First-principles data

compound  space group  system  method  remark  calculated VBM–CBM gap [eV]  experimental value
MgCdSe2  P3m1  on the lattice of MgZnSe2  LDA  -  1.7  -
ordered In₀.₇₅Ga₀.₂₅Sb  Pmm2, orthorhombic  -  RPBE  -  0.0  -
ordered ZnS₀.₅Se₀.₅  Cm, monoclinic  biaxially strained by -0.5% in the (100) plane  LDA  -  1.5  -
4H-SiC  -  under biaxial strain of +1% in the (0001) plane, other dimensions fixed  HSE06@PBE  -  3.2  unstrained SiC (4H, P63mc): band gap 3.28 eV (300 K)
willemite-II Si3N4  I-43d  -1% biaxial strain in the (001) plane  GFN1-xTB (tight binding)  -  4.6  unstrained Si3N4 (c (cubic), Fd-3m): band gap 4.8 eV
Pb₃S₂Se  C2/m, monoclinic  +3% shear, axes [001] and [010]  GGA-PBE  -  0.3  -
GeSn₃Zn₂O₆  P4mm, tetragonal  -  r2SCAN+rVV10  -  1.4  -
SnPtS₂Se₂  P3m1, trigonal  -  HSE06@PBE  -  0.8  -
Nb5CN4  R-3m  at 3 GPa  GGA-PBEsol  -  0.0  -
Te  Pm-3m  +0.75% biaxial strain in the (110) plane  GGA-PBEsol  -  0.0  unstrained Te (P3121): band gap 0.34 eV (bulk)
ordered Sn₀.₅Si₀.₅O₂  I4̄, tetragonal  -  HSE06@PBE  -  5.1  -
Fe₃CoPt₄  C2/m, monoclinic  -  GGA-PBEsol  -  0.0  -
LaLuO₃  P3m1, trigonal  +0.8% [0001] uniaxial strain  r²SCAN  -  4.6  LaLuO3 (Pnma): optical gap 5.6 eV (at an unstated temperature, on a single crystal)
GaN  P6₃/mmc, hexagonal  constrained to the AlN lattice  B3LYP  -  3.6  unstrained GaN (P63mc): band gap 3.4 eV (bulk)
ordered Ge₀.₅Si₀.₅O₂  Cmmm, orthorhombic  under 6 GPa pressure  GW (G₀W₀@PBE)  -  6.1  -
W2TeO9  Cmmm  +3% shear strain between [100] and [001]  GGA-PBE  doubtful  0.6  -